Calculated properties

NiPtZr2 (Amm2) was studied in PBEsol, where its ΔEf equals -0.78 eV/atom.

TiNbSi4 (F222) was studied in PW91 (remark: doubtful: it includes the strain energy of another functional's geometry), where its ΔEf equals -0.51 eV/atom.

NiBiP (Pca21) was studied in r2SCAN (remark: doubtful: it includes the strain energy of another functional's geometry), where its ΔEf equals -0.07 eV/atom.

Within PBEsol, TiCoSi (Pnma) (remark: doubtful: it includes the strain energy of another functional's geometry) is found to have a ΔEf of -0.88 eV/atom.

Within PBE, BaSrCa2F8 (P2/m) is found to have a ΔEf of -4.18 eV/atom.

Within PET-MAD-S 1.6 (machine-learned potential), Pb3Al (Pm-3m) is found to have a ΔEf of 0.23 eV/atom.

Within MACE-MPA-0 (machine-learned potential), dinickel silicide (P-62m) is found to have a ΔEf of -0.55 eV/atom. In the lab, Ni2Si (δ, orthorhombic, Pnma) shows a formation enthalpy of -33.6 kcal/mol, or -0.486 eV/atom.

Within r2SCAN, SnSi5Ge2C4 (Pm) is found to have a ΔEf of 0.34 eV/atom.

Within PBE+D3(BJ), Ga2SeS (P3m1) is found to have a ΔEf of -0.63 eV/atom.

Within r2SCAN, Cr2CN (P-3m1) (remark: doubtful: it includes the strain energy of another functional's geometry) is found to have a ΔEf of -0.16 eV/atom.

A nanosheet of ZnSn2O3 (P21/m) (thickness 1 layer) was studied in r²SCAN+D3(BJ) (remark: doubtful: it relaxed to a cell whose proportions differ from the given one's by over 8%), where its ΔEf equals -1.25 eV/atom.

Within MACE-MPA-0+D3(BJ) (machine-learned potential), Zn2GaAlIn2O8 (C2/m) is found to have a ΔEf of -2.02 eV/atom.

antimony selenide (Pnma) was studied in PBE+D3, where its ΔEf equals -0.27 eV/atom. Measurements on it find a formation enthalpy of -0.265 eV per atom (at 298.15 K, by direct synthesis calorimetry).

A nanosheet of VZr2Se6 was studied in MACE-MPA-0 (machine-learned potential), where its ΔEf equals -1.08 eV/atom.

Within rev-vdW-DF2, Al6NbTa (C2/m) (remark: doubtful: it includes the strain energy of another functional's geometry) is found to have a ΔEf of -0.36 eV/atom.

Al5Ga2PAs6 (Cm) was studied in PBE, where its ΔEf equals -0.47 eV/atom.

Within PBEsol, GaAl3Sb2As2 (Cmm2) is found to have a ΔEf of -0.22 eV/atom.

Within PBEsol, Li6Cl4IBr (Cmmm) is found to have a ΔEf of -1.73 eV/atom.

Within PBEsol, Au2Y3 (P4/mbm) is found to have a ΔEf of -0.74 eV/atom.

AlIn2AsSb2 (Cm) was studied in revPBE (remark: doubtful: it includes the strain energy of another functional's geometry), where its ΔEf equals -0.19 eV/atom.

quartz (silica) (P3121) was studied in PBE (remark: doubtful: it includes the strain energy of another functional's geometry), where its ΔEf equals -2.68 eV/atom. In experiments on SiO2 (P3121), the formation enthalpy is -910.7 kJ/mol, or -3.146 eV/atom (alpha quartz, single crystal, 298.15 K).

β-Ga2O3 (C2/m) was studied in PBE, where its ΔEf equals -1.80 eV/atom. Experiment gives it a formation enthalpy of -1080 kJ/mol (298 K).

Within revPBE, AlNbO4 (Pbcn) (remark: doubtful: it includes the strain energy of another functional's geometry) is found to have a ΔEf of -2.63 eV/atom.

Within PBEsol, GaInAlPSb2 (C2221) is found to have a ΔEf of -0.16 eV/atom.